DFT results

formula; symmetry; method; computed band gap [eV]; measured
GaN3; C2/c; HSE; 2.20; -
HfOS; P213; HSE; 4.00; -
Li3CdZn2In3As3P3; Pmm2; r²SCAN; 0.59; -
LiAlGeO4; Imma; HSE; 6.00; -
BaPtP2O7; C2/c; HSE; 4.26; -
Ca2Mg(CO3)3; C2; DD-r²SCANH; 9.47; -
Au2SiTe3; Cmc21; r²SCAN+rVV10; 0.00; -
HfNbC2; P63/mmc; r²SCAN; 0.00; -
YBiHf2O7; Cc; r²SCAN; 4.22; -
chalcopyrite CdSnAs2; I-42d; r²SCAN+rVV10; 0.00; band gap 0.26 eV
GePS; Pnma; HSE; 1.15; -
GaGeNbO6; P-421m; HSE; 3.39; -
CaO; P63/mmc; HSE; 5.55; CaO (Fm-3m): band gap 7.0 eV
low-pressure Mg3BN3; -; HSE; 2.59; -
CaMg2N2; P-3m1; HSE; 3.25; band gap 3.2 eV (trigonal P-3m1, powder, 300 K, diffuse reflectance)
La2Au3In5; Cmc21; r²SCAN; 0.00; -
Tl2CdTe2; Ibam; r²SCANh; 1.54; -
Mg7Si2Bi2; R-3m; HSE; 0.63; -
GeTe; Cmc21; HSE06 with spin-orbit coupling; 0.90; GeTe (amorphous): optical gap 0.5 eV (300 K, photon energy where absorption coefficient is 100 cm-1, optical absorption)
WBSe2S; P3m1; HSE06+D3; 1.08; -
Ag2AuSn5P6; P-3m1; r²SCAN; 0.00; -
In2Se3; P21; HSE; 1.16; In2Se3 (phase not stated): band gap 1.3 eV
BaPbAl4O8; P21; DD-RSH-CAM with spin-orbit coupling; 6.35; -
Hf4N3Se2; R-3m; r²SCAN; 0.00; -
Mg3Ir2; I4/mmm; GGA-PBEsol; 0.00; -
K2AuAsS4; P21/m; r²SCAN+rVV10; 1.05; -
P2O5; P41212; r²SCAN; 5.04; P2O5 (amorphous): optical gap 8.6 eV (UV absorption edge)
Pd3Pt5Se8; Pmmm; HSE; 0.40; -
Be2SiC2; Ibca; HSE; 1.65; -
Ga5As5H5I2BrCl2; P3m1; HSE06+D3; 1.42; -
MgTe2; Pnnm; HSE; 1.40; -
LuYSbS; R3m; rev-vdW-DF2; 0.00; -